First-principles data

* Ca3Ag3Ga (space group P-1), Al substituting for Ga, 1 in 4: r2SCAN density of states N(E) averaged over approximately E$_{F}$ ± 0.4 eV 0.552 states/eV per atom
* (100)-oriented Be$_{3}$ZnO$_{4}$ surface (space group I$\bar{4}$2m), 6.0 Å slab: HISS ionization potential (IP) 7.96 eV
* (110)-oriented Pt$_{4}$NiCu$_{5}$ surface (space group C2/m), 10.9 Å slab: PBEsol density of states N(E) averaged over approximately E$_{F}$ ± 0.2 eV 0.917 states/eV per atom, spin polarisation in the vicinity of the Fermi level -20.03 %, maximum local spin moment 0.471 Bohr magnetons
* Hf$_{3}$TaAl$_{2}$C$_{2}$ (space group P3m1), substitutional Y on the Hf site (site 2 of 3), 1 out of 12: r2SCAN cell parameter a 3.229 angstrom, c 14.30 angstrom, doped-site bond distance d$_{avg}$, averaged over the 3 nearest neighbours 2.413 angstrom, volume change per atom 1.711 %
* PtAg4 (space group I4/m): HSE06 calculated VBM–CBM gap 0.00 eV
* La2PdAl6 (space group P-3m1), (10-10) surface, 15.7 Å film: HISS (remark: doubtful: it includes the strain energy of another functional's geometry) surface formation energy 0.99 J/m2
* SrGa5 (space group P6/mmm), (11-20) surface, 9.1 Å film: r²SCAN+SOC (remark: doubtful) density of states N(E) averaged over approximately E$_{F}$ ± 0.2 eV 0.472 states/eV per atom
* (110)-oriented Y$_{3}$NbRu$_{4}$ surface (space group P4/mmm), 4.6 Å slab: r2SCAN avg. NN distance r$_{NN}$ 2.533 angstrom, distance between the top and bottom atomic planes of the slab 3.409 angstrom, shortest interatomic distance 2.423 angstrom
* Ca$_{2}$Ir$_{4}$ZnGa$_{3}$ (space group P$\bar{4}$m2), neutral interstitial H atom, supercell size: 40 atoms: r2SCAN density of states N(E) averaged over approximately E$_{F}$ ± 0.4 eV 0.356 states/eV per atom
* LuScGe$_{2}$ (space group Pm): PET-OMat-S (machine-learned potential) Debye temperature (elastic) 324.7 K
* Ti$_{2}$Ge, (10$\bar{1}$0)-oriented film, thickness ≈ 12 Å, Ni substituted for the outermost Ti: PBEsol density of states N(E) averaged over approximately E$_{F}$ ± 0.2 eV 1.010 states/eV per atom
* TaNb$_{2}$WS$_{8}$ (space group Pmm2), substitutional Cl on the S site (next to 1 Nb and 2 Ta), 1 out of 16: SCAN+rVV10 (remark: doubtful: it includes the strain energy of another functional's geometry) energy of substitution -0.87 eV
* TeAsCl (space group P3m1), atomically thin sheet, number of layers: 1: rVV10 directionally averaged hole effective mass (harmonic mean) 0.998 m_e
* CaMgCu (space group P4/nmm), neutral interstitial C atom, 48-atom simulation cell, with respect to the elemental phases: optB86b-vdW (remark: doubtful: it includes the strain energy of another functional's geometry) E$_{form}$ 1.23 eV
* Ta2NiRh3 (space group C2): r2SCAN calculated VBM–CBM gap 0.00 eV
* ZrWMoN$_{2}$ (space group Cc): PBEsol bulk elastic modulus 302 GPa
* Ti3W3Al2C4 (space group P3m1), neutral C vacancy (site 4 of 4), 48-atom cell, from the pure elements: HSE06 (remark: doubtful: it includes the strain energy of another functional's geometry) E$_{form}$ 2.40 eV
* CaMg$_{2}$N$_{2}$ (space group P$\bar{3}$m1): r2SCAN cell parameter a 3.530 angstrom, c 6.059 angstrom; vs observed: a = 3.54, c = 6.091 Å
* (110)-oriented Se surface (space group Cmcm), 8.7 Å slab: r2SCAN (remark: doubtful) density of states N(E) averaged over approximately E$_{F}$ ± 0.2 eV 0.487 states/eV per atom
* Ba$_{3}$Ru$_{2}$BiO$_{9}$ (space group P$\bar{3}$m1), substitutional B on the O site (next to 1 Ru), 1 out of 18: HSE06 (remark: doubtful: the cells may differ in a second way, such as a distortion that only some of them made, so their differences needn't come from the stated change) density of states N(E) averaged over approximately E$_{F}$ ± 0.4 eV 0.186 states/eV per atom
* SnGe11 (space group C222), neutral Sn-on-Ge antisite (site 5 of 5), 24-atom cell, Sn-rich: PBEsol E$_{form}$ 0.25 eV
* Cs$_{2}$CuMnCl$_{6}$ (space group I4/mmm): PBEsol (remark: doubtful: so small a gap may close between the k-points) calculated VBM–CBM gap 0.08 eV
* Cd$_{2}$HgZnTe$_{4}$ (space group R3m), substitutional Li on the Hg site, 1 out of 4: optB88-vdW (remark: doubtful: it includes the strain energy of another functional's geometry) energy of substitution -1.09 eV
* Hf$_{2}$In$_{4}$Ga (space group P4/mbm), neutral In antisite on the Hf site, supercell size: 28 atoms: r2SCAN average nearest-neighbor outward relaxation at the defect site 0.030 angstrom, max. displacement of host atoms 0.105 angstrom